Calculated properties

| Compound | Space group | System | experiment | Theory | Remark | Result |
|---|---|---|---|---|---|---|
| zinc aluminate spinel | - | - | highest zone-centre phonon 758 cm⁻¹ (single crystal, Raman) | PET-MAD, harmonic, on a structure that the potential relaxed and DFT didn't | without LO-TO splitting | highest phonon wavenumber at q = 0 (without LO–TO splitting) 762 cm⁻¹ |
| NaClO3 | P213 | - | volume 14.12 Å³/atom (diffraction) | r2SCAN, at 300 K with vibrations | - | volume 14.5 Å³/atom |
| Na2CdGe2Se6 | Cc | - | volume 27.11 Å³/atom (296 K, diffraction) | r2SCAN-L | - | volume 27.8 Å³/atom |
| LaRhO3 | Pnma | - | volume 12.43 Å³/atom (294 K, diffraction) | DFT-HSE06 | - | volume 12.3 Å³/atom |
| CeCo3B2 | P6/mmm | - | a = 5.057 Å (298 K) | PBE0 | - | lattice parameter a 5.232 Å; unit cell dimension c 2.934 Å |
| cubic chromium(III) nitride | - | - | volume 8.92 Å³/atom (diffraction) | RPBE | - | volume 9.0 Å³/atom |
| Zr2Ga | I4/mcm, No. 140 | - | - | DFT-r2SCAN | - | net magnetization 0.00 μB/atom |
| K3SmGa3B12S12I | P6_322, No. 182 | - | - | BLYP | - | formation enthalpy -0.85 eV per atom |
| EuIn2As2 | P6_3/mmc, No. 194 | - | a = 4.207, c = 17.889 Å (single crystal, single-crystal X-ray diffraction) | DFT-r2SCAN | - | lattice parameter a 4.238 Å; unit cell dimension c 17.890 Å |
| orthorhombic lanthanum indium oxide | Pnma, No. 62 | - | - | MS2 | - | computed E_gap 2.96 eV |
| Cu2MnAl Heusler alloy | Fm-3m, No. 225 | - | - | DFT-r2SCAN | - | cohesive energy E_coh 3.88 eV per atom |
| ZnSc2S4 thiospinel | - | r2SCAN-optimized structure | band gap 2.07 eV (powder, diffuse reflectance) | DFT-HSE06 | - | computed E_gap 1.57 eV |
| AsI3 | R-3 | - | formation enthalpy -57 kJ/mol (298 K) | HSEsol | - | formation enthalpy -0.20 eV per atom |
| α-bismuth sesquioxide | P2_1/c, No. 14 | - | cohesive energy 1735.6 kJ/mol, or 3.5977 eV per atom (298 K, standard enthalpy of atomisation) | r2SCAN+rVV10 | - | cohesive energy E_coh 4.07 eV per atom |
| Mn7SiO12 | I41/acd | - | - | r2SCAN0 | - | computed E_gap 2.88 eV |
| L21 Pd2ZrSn | - | - | - | HSEsol | - | volume 17.4 Å³/atom |
| NaLiHSiB3O8 | P21/c | - | - | optB88-vdW | - | lattice parameter a 6.753 Å; lattice parameter b 13.845 Å; unit cell dimension c 7.675 Å; lattice angle β 124.05 degrees |
| monoclinic nickel diphosphide | - | r2SCAN-optimized structure | optical gap 0.73 eV (298 K) | CAM-B3LYP | - | computed E_gap 3.63 eV |
| CsInCl3 | I4/m, No. 87 | - | - | BLYP | - | formation enthalpy -1.55 eV per atom |
| K3B6O10Br | R3m, No. 160 | - | a = 10.115, c = 8.859 Å (293 K, diffraction) | revTPSS | - | lattice parameter a 10.164 Å; unit cell dimension c 8.993 Å |
| rock-salt LiCl | Fm-3m | - | band gap 9.4 eV | DFT-PBEsol | - | computed E_gap 6.35 eV |
| iridarsenite (iridium diarsenide) | P2_1/c, No. 14 | r2SCAN-optimized structure | - | DD-RSH-CAM with spin-orbit coupling | - | computed min. direct gap 1.33 eV |
| niobium iron antimonide half-Heusler | - | - | - | DFT (LDA) | - | G_iso 90.4 GPa; aggregate Young's modulus 235 GPa; Poisson coefficient ν in the isotropic approximation 0.298; C11 358 GPa; C12 112 GPa; C13 112 GPa |
| monoclinic gallium sesquioxide | - | - | formation enthalpy -2.257 eV/atom (298.15 K) | DFT-PBE | - | formation enthalpy -1.82 eV per atom |